Calculated properties

Within mBEEF, chlorine-site sulfur (SCl) (2-fold site) in potassium manganese chloride (KMnCl3) (space group No. 140) (1 in 24) is found to have a theoretical largest gap near E_F of 1.911 eV and a theoretical ε(lowest unoccupied) − ε(highest occupied) of 0.677 eV.

Lithium-site sodium (NaLi) in lithium niobite (LiNbO2) (space group No. 194) (1 in 8) was studied in r²SCAN, where its theoretical largest gap near E_F equals 1.838 eV and its theoretical ε(lowest unoccupied) − ε(highest occupied) equals 1.838 eV.

A neutral cadmium antisite on the zinc site (CdZn) in BeCdZnTe3 (space group No. 156) (24-atom cell) was studied in LDA, where its theoretical largest gap near E_F equals 1.017 eV and its theoretical ε(lowest unoccupied) − ε(highest occupied) equals 1.017 eV.

As measured, undoped SnO2 (rutile, P42/mnm) has a band gap of 3.7 eV. Tin-site copper (CuSn) in tetragonal rutile tin dioxide (1 in 8) was studied in SCAN+rVV10 (remark: doubtful: the moment doesn't fit the electron count, so bands are partly filled on this k-mesh), where its theoretical largest gap near E_F equals 1.053 eV and its theoretical ε(lowest unoccupied) − ε(highest occupied) equals 0.000 eV.

Sn substituting for P in CuPN2 (space group I-42d) (1 in 10) was studied in BEEF-vdW, where its theoretical largest gap near E_F equals 1.687 eV and its theoretical ε(lowest unoccupied) − ε(highest occupied) equals 0.000 eV.

Within HSE06, Sb substituting for Hg (site 1 of 5) in Mg2Hg5Te7 (space group Cm) (1 in 15) is found to have a theoretical largest gap near E_F of 0.332 eV and a theoretical ε(lowest unoccupied) − ε(highest occupied) of 0.000 eV.

Sn substituting for In (site 1 of 4) in In4Ga2PAs5 (space group P1) (1 in 12) was studied in r²SCAN+rVV10, where its theoretical largest gap near E_F equals 0.207 eV and its theoretical ε(lowest unoccupied) − ε(highest occupied) equals 0.000 eV.

Experiment gives undoped Cu2S4SiZn (wurtz-stannite, Pmn21) a band gap of 2.99 eV (indirect, E perpendicular to c, extrapolated to 0 K). Within HSE06, a B-for-Zn substitution in wurtz-stannite Cu2S4SiZn (substitution level 1/4) is found to have a theoretical largest gap near E_F of 1.870 eV and a theoretical ε(lowest unoccupied) − ε(highest occupied) of 0.000 eV.

As measured, undoped MgMoO4 (C2/m) has a band gap of 4.97 eV (single crystal, optical absorption edge). Within PBEsol, molybdenum-site indium (InMo) (site 1 of 2) in β-magnesium molybdate (space group No. 12) (1 in 4) is found to have a theoretical largest gap near E_F of 2.771 eV and a theoretical ε(lowest unoccupied) − ε(highest occupied) of 0.218 eV.

Experimentally, undoped TiS2 (C6, P-3m1) has an optical gap of 0.7 eV (298 K, Ti1+xS2, x near 0). Within GW (G0W0@HSE06), titanium-site hafnium (HfTi) in 1T-titanium disulfide (1 in 9) is found to have a theoretical largest gap near E_F of 0.970 eV and a theoretical ε(lowest unoccupied) − ε(highest occupied) of 0.970 eV.

Experimentally, undoped GaTaO4 (P2/c) has a band gap of 4.61 eV (powder, diffuse reflectance). Within AM05, tantalum-site bismuth (BiTa) in wolframite-type gallium tantalate (space group No. 13) (1 in 8) is found to have a theoretical largest gap near E_F of 2.187 eV and a theoretical ε(lowest unoccupied) − ε(highest occupied) of 2.187 eV.

Li substituting for Cd (site 2 of 3) in Cd5HgSSe5 (space group R3) (1 in 10) was studied in HLE17, where its theoretical largest gap near E_F equals 1.482 eV and its theoretical ε(lowest unoccupied) − ε(highest occupied) equals 0.000 eV.